Simulation summary

cubic ordered Cd$_{0.25}$Zn$_{0.75}$O (space group P$\bar{4}$3m, no. 215) (constrained to the MgZn$_3$O$_4$ lattice) was studied in DFT-r2SCAN, where its average nearest-neighbour interatomic distance equals 1.952 angstrom and its Cd-site bond length averaged over the 4 nearest neighbours equals 2.115 angstrom.
Within SG4, AlGa2PAs2 (space group I-4m2) (+1% uniaxial strain along [100]) (remark: doubtful) is found to have a mean electronic dielectric constant ε$_∞$ of 11.44 and a direction-averaged n(0) of 3.382.
Within DFT-PBEsol, Pb2ZnSn3S6 (space group C2/m) is found to have an enthalpy of formation of -0.5 eV atom⁻¹.
tetragonal TiNbGe (space group I4/mmm, no. 139) was studied in DFT-HSE06, where its V/N equals 16 Å³ per atom.
orthorhombic Rh$_2$Ta (space group Cmcm, no. 63) was studied in DFT-r2SCAN, where its lowest Γ-point phonon frequency excluding acoustic modes (imaginary reported as negative) equals 90.43 cm-1.
Within DFT-PBEsol, monoclinic In$_3$Lu$_6$PN$_2$ (space group C2/m, no. 12) is found to have a lowest Γ-point phonon frequency excluding acoustic modes (imaginary reported as negative) of 62.10 cm-1.
Within DFT-PBEsol, Ti5HfSb2 (space group P-4m2) (remark: doubtful: the average over energy may be far from the value at the Fermi level itself, and can even change the other way) is found to have a N(E) within ~0.2 eV of E$_F$ of 1.588 states/eV per atom.
RbTlIn2Cl4 (space group P2/m) was studied in evGW0@r2SCAN, where its computed band-gap energy equals 3.8 eV.
Within DFT-PBEsol, rhombohedral Ni$_3$C (ε_[11$\bar{2}$0] = -1%, uniaxial) is found to have a V/N of 9 Å³ per atom.
Within PBEsol+DMFT, trigonal Mn$_2$SrCl$_6$ (space group P$\bar{3}$1m, no. 162) is found to have a computed band-gap energy of 5.5 eV.
Within DFT-PBEsol, tetragonal SnMgAu$_2$Sr (space group I$\bar{4}$m2, no. 119) is found to have a V/N of 24 Å³ per atom.
AgInSb (space group Ima2) was studied in DFT-HSE06 (remark: doubtful: it includes the strain energy of another functional's geometry), where its enthalpy of formation equals 0.1 eV atom⁻¹.
Within evGW0@r2SCAN, Na7BiO6 (space group R3) is found to have a computed band-gap energy of 3.5 eV.
trigonal NbTaSiC$_3$ (space group P3m1, no. 156) was studied in DFT (LDA), where its N(E) within ~0.2 eV of E$_F$ equals 0.494 states/eV per atom.
Within DFT-PBEsol, tetragonal MgLiCsTe$_2$ (space group I$\bar{4}$m2, no. 119) is found to have an incompressibility of 20 GPa.
tetragonal PdLaGe$_2$Si (space group I4mm, no. 107) (-1% (100) biaxial strain) was studied in DFT-PBEsol (remark: without LO-TO splitting), where its top zone-centre optical mode equals 353 cm-1.
Within DFT-HSE06, monoclinic HfZn$_2$O$_4$ (space group C2/m, no. 12) (-0.5% (010) biaxial strain) is found to have a cell parameter a of 11.12 angstrom, a b lattice parameter of 3.269 angstrom, a c-axis lattice parameter of 5.158 angstrom, a density of 6.906 g/cc, an average nearest-neighbour interatomic distance of 1.944 angstrom and a minimum distance from Zn to its nearest neighbors of 1.890 angstrom.
tetragonal Mg$_5$SrN$_2$Sb$_2$ (space group I4/mmm, no. 139) was studied in DFT-PBEsol, where its enthalpy of formation equals -0.7 eV atom⁻¹.
Within DFT-HSE06, orthorhombic GaLiSeS (space group I2$_1$2$_1$2$_1$, no. 24) (remark: without LO-TO splitting) is found to have a top zone-centre optical mode of 355 cm-1.
trigonal V$_2$W$_4$CN (space group P$\bar{3}$m1, no. 164) was studied in DFT-r2SCAN, where its N(E) within ~0.2 eV of E$_F$ equals 0.760 states/eV per atom.
Within DFT-PBEsol, trigonal Au$_2$LaBaAs$_2$ (space group P$\bar{3}$m1, no. 164) is found to have a V/N of 25 Å³ per atom.
Cs2Zn2AsSb (space group P-6m2) was studied in DFT-HSE06, where its enthalpy of formation equals -0.5 eV atom⁻¹.
tetragonal ordered In$_{0.25}$Ga$_{0.75}$Sb (space group I$\bar{4}$2m, no. 121) was studied in PBEsol+D3 (remark: doubtful: it includes the strain energy of another functional's geometry), where its enthalpy of formation equals -0.1 eV atom⁻¹.
Within DFT-HSE06, orthorhombic MoW$_2$V$_2$Ta (space group Amm2, no. 38) is found to have an enthalpy of formation of -0.1 eV atom⁻¹.
cubic PtS$_2$ (space group Fd$\bar{3}$m, no. 227) was studied in DFT-r2SCAN, where its V/N equals 21 Å³ per atom. Measurements on PtS2 (P-3m1) find a volume of 18.26 Å³/atom (diffraction).
Within DFT (LDA), Cs2HgClBr3 (space group Immm) (+1% biaxial strain in the (100) plane, other dimensions held) is found to have a strain energy of 1.121 meV per atom and an average of the two in-plane principal stresses (tension taken as positive) of 0.498 GPa.
Within DFT-PBEsol, RhNiIn2 (space group Fm-3m) is found to have an incompressibility of 155 GPa.
Within optB86b-vdW, cubic InAuHf (space group F$\bar{4}$3m, no. 216) is found to have a hole effective mass (harmonic mean over directions) of 0.731 m₀.
Within DFT (LDA), CdI2-type SiS$_2$ (pressurized to 4.5 GPa) is found to have a computed minimum vertical band gap of 1.883 eV.
Within r2SCANh, rhombohedral ordered AlP$_{0.6}$As$_{0.4}$ (space group R3m, no. 160) is found to have a computed minimum vertical band gap of 3.239 eV.
Within mBEEF, MgNi2Al (space group P4/mmm) is found to have an enthalpy of formation of -0.5 eV atom⁻¹.
Within DFT-HSE06, triclinic Bi$_4$O$_7$ (space group P$\bar{1}$, no. 2) (-1% (001) biaxial strain) is found to have a computed band-gap energy of 2.2 eV. In experiments on unstrained Bi4O7 (P-1), the band gap is 1.89 eV (optical gap quoted from earlier work).